Calculated properties

crystal, symmetry, case, theory, atomic volume [Å³/atom], expt.
CdSrBaAs2, "Cmc21, #36", -, r2SCAN+D3(BJ)-ATM, 30.1, -
TiCaN2, "Pmmn, #59", -, r²SCAN, 13.4, "volume 13.41 Å³/atom (293 K, diffraction)"
AlAg2Na2, "Immm, #71", -, GGA-PBEsol, 22.6, -
TiNa2TeO6, "R-3, #148", -, CAM-B3LYP+SOC, 10.8, -
Sn3HgPb2Se6, "C2/m, #12", -, GGA-PBEsol, 26.6, -
Al2NP, "R3m, #160", (0001)-plane biaxial strain: -4.5%, PET-OMat-S (machine-learned potential), 14.2, -
CdMgS2, "R3m, #160", +0.5% [0001] uniaxial strain, GGA-PBEsol, 23.7, -
tantalum diarsenide, "P6422, #181", -, LDA, 16.1, -
Pt3TeSSe4, "Cm, #8", -, r2SCAN+D3(BJ), 21.4, -
fluorite-type BaBr2, Fm-3m, -, r²SCAN, 38.4, BaBr2 (Pnma): volume 33.90 Å³/atom (diffraction)
RhMn4Ta, "F-43m, #216", -, MS0, 11.9, -
Ni4SrBa, "Immm, #71", -, MACE-MPA-0 (machine-learned potential), 21.6, -